Y2NiO4 (I4/mmm) was studied in HSE06, where its mean atomic volume equals 12 Å³ per atom.
Within r2SCAN, CuCoO<sub>4</sub> (I4<sub>1</sub>md) (at 8 GPa) is found to have a mean atomic volume of 9 Å³ per atom.
Within SevenNet-l3i5 (machine-learned potential), NiFe<sub>3</sub>Si<sub>4</sub> (R3) (at 2.5 GPa) is found to have a mean atomic volume of 11 Å³ per atom.
CuK<sub>4</sub>RbSb<sub>2</sub> (R-3m) was studied in r2SCAN, where its mean atomic volume equals 36 Å³ per atom.
TaMo3Ru10Co2 (I4/mmm) (at 5 GPa) was studied in r2SCAN, where its mean atomic volume equals 14 Å³ per atom.
Pb<sub>3</sub>Ba (R-3m) (-1.6% biaxial strain parallel to (0001)) was studied in optB88-vdW, where its mean atomic volume equals 36 Å³ per atom.
Cu6Sn5 (C2/c) was studied in PBEsol, where its mean atomic volume equals 17 Å³ per atom. When it is measured, the volume is 17.78 Å³/atom (diffraction).
Within PET-OMat-S (machine-learned potential), Y<sub>3</sub>GeC (Pm-3m) is found to have a mean atomic volume of 22 Å³ per atom.